Calculated properties

ZnTe–CdTe alloy (10% CdTe) doped with P to 10^16.65 cm⁻³ and grown at 1000 °C, anion share 0.2 and a hydrogen partial pressure of 10^0 bar
functional: VASP (PBEsol with hybrid band edges)
log10 of the holes per cm³: 17.13
acceptor level: 0.0452 eV
log10 of the solubility per cm³: 19.35
supersaturation: -1.19 eV

YRh2Ge2 (I4/mmm)
functional: r2SCAN
density: 8.40 g/cm³
energy above competing phases: -41 meV/atom
cohesive energy: 5.51 eV/atom
states at Fermi level: 0.48 per eV per atom

3C-SiC voltage-blocking layer 10 µm thick with a dopant concentration of 7·10¹⁵ cm⁻³
functional: Quantum ESPRESSO (PBE)
breakdown voltage: 459 V
electrons' drift velocity at breakdown: 1.51 10⁷ cm/s
holes' ionisation threshold: 2.62 eV

Hf3Ta (Fm-3m)
functional: r2SCAN
density: 14.07 g/cm³
energy above competing phases: 198 meV/atom
cohesive energy: 6.60 eV/atom
states at Fermi level: 1.31 per eV per atom

Rb2RaO2 (P-3m1)
functional: r2SCAN+rVV10
net moment: 0.00 μB per atom

Y2GeBr2 (R-3m)
functional: r2SCAN+rVV10
density: 4.74 g/cm³
energy above competing phases: -77 meV/atom
cohesive energy: 4.84 eV/atom

SrRh2Sb2 (I4/mmm), (001) slab
functional: r2SCAN+rVV10
work function: 2.18 eV

cubic GaN with 30% cubic AlN, doped with 10^16 cm⁻³ Mg, grown at 750 °C with anion share 0.7
functional: VASP (PBEsol with hybrid band edges)
acceptor level: 0.222 eV

CuGaO2, doped with 10^18 cm⁻³ Mg, grown at 910 °C with anion share 1 and copper share 0.5 and 10^0 bar of hydrogen, annealed at 600 °C
functional: our DFT code (r2SCAN)
remark: hydrogen from H2 or its compound with the anion, whichever gives it the lower chemical potential; in holes, at the solubility limit
log10 of the doping limit per cm³: 21.16

Ce center in the {Lu12}[Al4Ga4](Al8Ga4)O48 lattice
functional: VASP (LDA)
lattice constant of the host: 11.841 Å
emission energy: 2.634 eV

La2RuZnPb (Pmc2_1)
functional: r2SCAN
density: 8.45 g/cm³
energy above competing phases: 117 meV/atom
cohesive energy: 4.13 eV/atom
states at Fermi level: 0.72 per eV per atom

HgI2 (C2/m), spin-unpolarized
functional: rev-vdW-DF2
density: 6.33 g/cm³
measured: HgI2 (α (red, tetragonal), P42/nmc): density 6.3 g/cm³

CsTeF5 (Pnma)
functional: r2SCAN
volume: 19.0 Å³ per atom

Ac2ZnGeO6 (Fm-3m)
functional: r2SCAN
net moment: 0.00 μB per atom

Si: silicon with 1 B and 1 F added, and 3 Si removed, in charge state −1, structure 090cbe
functional: our DFT code (PBEsol)
energy from the start: -0.48 eV

TiS (P63/mmc), (10-10) surface
functional: PBE
work function: 3.95 eV

CsSbO3 (P-31c)
functional: HSE06
computed band gap: 4.11 eV

Li2ZnCl4 (Cmmm)
functional: r2SCAN
volume: 19.1 Å³ per atom
measured: Li2ZnCl4 (Fd-3m): volume 19.77 Å³/atom (diffraction)

Ba2Pt (P-3m1)
functional: PBE
volume: 46.0 Å³ per atom

CH3NH2 adsorbed on a Ge–Si dimer of the Si(100) surface under −1% strain
functional: PySCF (PBE0-D3)
binding energy of the intact molecule: 1.29 eV
barrier to moving the hydrogen: 0.933 eV
binding energy of the split molecule: 1.97 eV
energy released on splitting: 0.687 eV

Si(HPO3)2 (P-3)
functional: r2SCAN+rVV10
density: 2.80 g/cm³
energy above competing phases: -2 meV/atom
cohesive energy: 5.10 eV/atom

PtPbBi (F-43m)
functional: r2SCAN+rVV10
density: 13.21 g/cm³
energy above competing phases: 72 meV/atom
cohesive energy: 4.10 eV/atom
states at Fermi level: 0.61 per eV per atom

Cu4TiS4 (I-42m)
functional: HSE06+D3
volume: 16.7 Å³ per atom

AgOF (P2_1/c)
functional: r2SCAN+D4
energy of formation: -0.58 eV per atom

Li2PtSb (F-43m)
functional: r2SCAN+rVV10
volume: 15.5 Å³ per atom

Rb2Pb(SeO3)2 (R-3m)
functional: r2SCAN
density: 5.02 g/cm³
energy above competing phases: -5 meV/atom
cohesive energy: 3.78 eV/atom

H2N-Si(O)-O-Si-OH dimer model with −1% imposed strain
functional: r2SCAN ΔSCF with a full core hole
N 1s shift: 0.47 eV
Si 2p shift of the left atom: 1.93 eV

TiNbPt8 (Amm2)
functional: r2SCAN
net moment: 0.00 μB per atom

Rb2CaMgCl6 (I4/m), gap: HSE06, wavelength: 589, thickness: 500
functional: an independent-particle absorption spectrum (r2SCAN, shifted to HSE06's gap)
computed height of the onset of absorption above the band gap: 0.29 eV
refractive index at 589 nm: 1.68
birefringence at 589 nm: 0.003

ordered RhGa0.5Al0.5 (Fm-3m)
functional: r2SCAN
density: 9.41 g/cm³
energy above competing phases: 2 meV/atom
cohesive energy: 5.27 eV/atom
states at Fermi level: 0.25 per eV per atom

TlTiSbO6 (P312)
functional: r2SCAN
volume: 12.3 Å³ per atom

ZnSe with 42% ZnS, doped with 10^19.4 cm⁻³ Na, grown at 300 °C with anion share 0.31 and 10^0 bar of hydrogen
functional: VASP (PBEsol with hybrid band edges)
remark: hydrogen from H2 or its compound with the anion, whichever gives it the lower chemical potential
log10 of the compensating charge per cm³: 16.85
supersaturation: 0.575 eV